Calculated properties

Pa2TeO8 in C2/m
functional: r²SCAN
nearest neighbours (Te–O): 1.88 Å
nearest neighbours (Pa–O): 2.09 Å

TaCrRh6 in P4/mmm
functional: r²SCAN
formation energy: -0.4 eV/atom

LaYCuSi3 in Fmmm
functional: r²SCAN
absorption of a small sphere in water (400 to 700 nm): 15 μm²/μm³
absorption of a small sphere in water (700 to 1350 nm): 4.0 μm²/μm³

CsAlS3 in Cc
functional: HSE06
calculated band gap: 3.6 eV

FeRhPdZn in F-43m
functional: r²SCAN
site moments (Fe): 3.42 μB
site moments (Rh): 0.59 μB
site moments (Pd): 0.24 μB

NaPtAlO4 in Imma
functional: r²SCAN
nearest neighbours (Al–O): 1.92 Å
nearest neighbours (Pt–O): 2.04 Å
nearest neighbours (Na–O): 2.15 Å

Pb3Zr2TiO9 in Cm
functional: GW (G₀W₀@r²SCAN)
calculated band gap: 4.1 eV

Li2FeV(PO4)2(OH)2 in P-1
functional: r²SCAN+U shifted to the HSE06 gap
refractive index at long wavelengths: 1.78
electronic permittivity: 3.15
refractive index at 589 nm: 1.83
birefringence at long wavelengths: 0.033
birefringence at 589 nm: 0.054
onset of direct absorption at 1 per μm: 2.74 eV

ScCoGa3 in Pm-3m
functional: r²SCAN
interband ε2 (0.5 eV): 56
interband ε2 (0.75 eV): 38
interband ε2 (1 eV): 31
interband ε2 (1.25 eV): 30
interband ε2 (1.5 eV): 28
interband ε2 (2 eV): 22

La2RhPd in P21/m
functional: r²SCAN
elastic constant (C11): 85.7 GPa
elastic constant (C12): 67.5 GPa
elastic constant (C13): 53.4 GPa
elastic constant (C22): 97.3 GPa
elastic constant (C23): 71.0 GPa
elastic constant (C33): 105 GPa

Ti2TaC3 in Pnma
functional: r²SCAN
absorption of a small sphere in water (400 to 700 nm): 9.3 μm²/μm³
absorption of a small sphere in water (700 to 1350 nm): 11 μm²/μm³

Ba2Mg6Si3 in P-62m
functional: r²SCAN
absorption of a small sphere in water (400 to 700 nm): 12 μm²/μm³
absorption of a small sphere in water (700 to 1350 nm): 4.1 μm²/μm³

CuHg(SeO3)2 in P21/c
functional: r²SCAN+U
electrons per atom (filled shells, O 2p): 4.9
band centre from the valence band top (filled shells, O 2p): -2.85 eV

YPdPtSn in F-43m
functional: r²SCAN
nearest neighbours (Pd–Sn): 2.93 Å
nearest neighbours (Y–Pd): 2.93 Å
nearest neighbours (Y–Pt): 2.93 Å

LiLa2TaO6 in P21/c
functional: r²SCAN
mean Bader charge (Li): 0.91 e
mean Bader charge (La): 2.16 e
mean Bader charge (Ta): 2.94 e
mean Bader charge (O): -1.36 e

EuPS3 in P21/c
functional: r²SCAN
volume: 23 Å³/atom
measured: volume = 23.32 Å³/atom (diffraction)

BaAg9Zn3 in C2/m
functional: r²SCAN
field gradient Vzz (Ba): 2.62 ×10²¹ V/m²
field gradient's asymmetry (Ba): 0.74
quadrupole coupling size (Ba): 15.0 MHz
highest NQR line (Ba): 8.13 MHz

Mg6CrVO8 in P4/mmm
functional: r²SCAN+U
log moment slope with log volume: 0.11
hydrostatic bulk modulus: 169 GPa

YRhF7 in P21/c
functional: HSE06
calculated band gap: 2.3 eV

LaIrP in I41md
functional: r²SCAN
states at the Fermi level: 0.53 per eV per atom

LiBr7 in P-1
functional: r²SCAN+rVV10
mean Bader basin volume (Li): 4.2 Å³
mean Bader basin volume (Br): 33.9 Å³

MgVRh2 in Fm-3m
functional: r²SCAN
formation energy: -0.5 eV/atom

C2H6N4O4PRb in Fdd2
functional: r²SCAN+rVV10
distance to the next valence band: 0.00 eV

Sr2CoRuO6 in C2/m
functional: r²SCAN+U
field gradient Vzz (Sr): -1.97 ×10²¹ V/m²
field gradient's asymmetry (Sr): 0.71
quadrupole coupling size (Sr): 14.5 MHz
highest NQR line (Sr): 2.32 MHz
field gradient Vzz (Co): 11.9 ×10²¹ V/m²
field gradient's asymmetry (Co): 0.08

Y2ScIn in P4/mmm
functional: r²SCAN
states at the Fermi level per eV per atom of its element (Y 4d): 0.74
states at the Fermi level per eV per atom of its element (Sc 3d): 1.03
states at the Fermi level per eV per atom of its element (In 5s): 0.004
states at the Fermi level per eV per atom of its element (In 5p): 0.18

MnSiO3 in C2/c
functional: r²SCAN+U
bulk over shear modulus: 2.00
longitudinal sound speed: 6.43 km/s
transverse sound speed: 3.52 km/s
mean sound speed: 3.92 km/s
Debye temperature: 516 K
minimum lattice thermal conductivity: 1.5 W/(m K)

SrZrWO6 in P-31c
functional: r²SCAN
mean Bader charge (Sr): 1.71 e
mean Bader charge (Zr): 2.66 e
mean Bader charge (W): 3.14 e
mean Bader charge (O): -1.25 e

C13H7F6N5 in C2/c
functional: r²SCAN+rVV10
electrons per atom (filled shells, F 2p): 5.2
band centre from the valence band top (filled shells, F 2p): -5.87 eV

Y2Pt4CuP3 in P-4m2
functional: r²SCAN
field gradient Vzz (Y): -1.33 ×10²¹ V/m²
field gradient's asymmetry (Y): 0.97
field gradient Vzz (Cu): 0.80 ×10²¹ V/m²
field gradient's asymmetry (Cu): 0.00
quadrupole coupling size (Cu): 4.23 MHz
highest NQR line (Cu): 2.12 MHz

SrAu3Ga5 in Cmcm
functional: r²SCAN
mean Bader basin volume (Sr): 20.6 Å³
mean Bader basin volume (Au): 26.9 Å³
mean Bader basin volume (Ga): 16.3 Å³

Mn2Ir9Zn in P4/mmm
functional: r²SCAN
field gradient Vzz (Mn): -0.89 ×10²¹ V/m²
field gradient's asymmetry (Mn): 0.54
quadrupole coupling size (Mn): 7.14 MHz
highest NQR line (Mn): 2.04 MHz
field gradient Vzz (Zn): 0.84 ×10²¹ V/m²
field gradient's asymmetry (Zn): 0.03

Na3TlAs2 in Ibam
functional: r²SCAN+rVV10
mean Bader basin volume (Na): 10.8 Å³
mean Bader basin volume (Tl): 37.0 Å³
mean Bader basin volume (As): 50.0 Å³